DFT results

Within MACE-MPA-0 (machine-learned potential), GaLuO3 [R3m] is found to have a heat of formation of -2.53 eV atom⁻¹.

Ba2RuCdN [P4/mmm] (at the lattice parameters of Ba2RuZnN) was studied in DFT (r2SCAN), where its avg. NN distance rNN equals 2.602 angstrom and its Cd-site bond length averaged over the 22 nearest neighbours equals 3.973 angstrom.

Within SCAN, Sr2Pt3AuPb4 [P-4m2] is found to have a calculated E_gap of 0.00 eV.

ordered Cd0.5Mg0.5O [I-42d] was studied in SCAN, where its average electron effective mass equals 0.27 mₑ.

CsHTe [P2_1/m] was studied in vdW-DF2, where its average volume per atom equals 41.7 A^3/atom.

Ag2CaGe [Fm-3m] was studied in OFR2, where its heat of formation equals -0.17 eV atom⁻¹.

Within DFT (LDA), sulfur (S) [I4/mmm] (under 3 GPa pressure) is found to have an average volume per atom of 18.9 A^3/atom. Experiment gives S (Fddd) at ambient pressure a volume of 25.52 Å³/atom (diffraction).

Within r²SCAN+D3(BJ), Bi2Te3 [C2/m] (remark: doubtful: the gap is so narrow that the bands may be crossed or inverted) is found to have a calculated lowest direct bandgap of 0.357 eV. When Bi2Te3 (R-3m) is measured, the smallest direct gap is 0.18 eV.

Within hybrid DFT (HSE06), Zn2Cd3Se3Te2 [R3m] is found to have a calculated E_gap of 0.99 eV.

Zr4CoGa [P4/mcc] was studied in PET-OMat-S (machine-learned potential), where its heat of formation equals -0.36 eV atom⁻¹.

Within rVV10, Co3Al4 [I4/mmm] (+0.75% (001) biaxial strain) is found to have a magnetization M of 0.38 μB per atom.

Ta4Al2CN [P-31m] was studied in DFT-PBEsol, where its average volume per atom equals 14.0 A^3/atom.

Cs6TaNbS8 [P-43m] was studied in DFT-PBEsol (remark: doubtful: the cell is unstable against strain in DFT), where its stiffness matrix element C11 equals 40.37 GPa, its stiffness matrix element C12 equals 2.41 GPa and its stiffness matrix element C44 equals -7.66 GPa.

Within DFT (r2SCAN), Ga4Al3InAs6Sb2 [Cm] is found to have an average volume per atom of 25.0 A^3/atom.

C2H6Hg2O6Te2 [C2/c] (under 6 GPa pressure) was studied in r²SCAN+D3(BJ), where its average volume per atom equals 10.2 A^3/atom.

Within GW (G0W0@PBEsol), ordered Sn0.5Si0.5O2 [Cmmm] is found to have a calculated lowest direct bandgap of 4.168 eV.

Within GW (G0W0@HSE06), Ga3AlPAs3 [Pmm2] is found to have a calculated lowest direct bandgap of 2.197 eV.

Within WC, TaW2Ru [Fm-3m] (at the lattice parameters of TaW2Ag) is found to have a N(E) within ~0.2 eV of EF of 0.902 states/eV per atom.

Within hybrid DFT (HSE06), Nb8Co4SnSb3 [Cm] (-2.4% (100) biaxial strain) is found to have a calculated E_gap of 0.00 eV.

magnesium gallate (MgGa2O4) [Cmce] was studied in DFT-PBEsol, where its Voigt–Reuss–Hill shear modulus equals 66.39 GPa, its VRH Young's modulus equals 169.5 GPa, its Poisson's ratio (Hill) equals 0.277, its isotropic aggregate VP equals 6.582 km s⁻¹ and its transverse wave speed cT in a polycrystalline solid equals 3.658 km s⁻¹.

hydrogen chloride (HCl) [Fm-3m] (under 1.5 GPa pressure) was studied in rev-vdW-DF2, where its N(E) within ~0.2 eV of EF equals 0.326 states/eV per atom, its average Fermi velocity equals 3.104 10⁵ m/s and its enthalpy with the Pnma phase taken as zero equals 1095 meV per atom.

TaCoNiGa [P4_2/mmc] was studied in DFT-PBEsol, where its average volume per atom equals 12.8 A^3/atom.

Within RS-DDH, LiBiO3 [R3c] (on the lattice of LiNbO3) is found to have a calculated E_gap of 2.24 eV. When unstrained LiBiO3 (Pccn) is measured, the optical gap is 1.7 eV (diffuse reflectance).

Within WC, Sr2YO3 [P-3m1] (P-3m1 site ordering, fraction of unlike pairs = 17%) is found to have a N(E) within ~0.4 eV of EF of 0.196 states/eV per atom.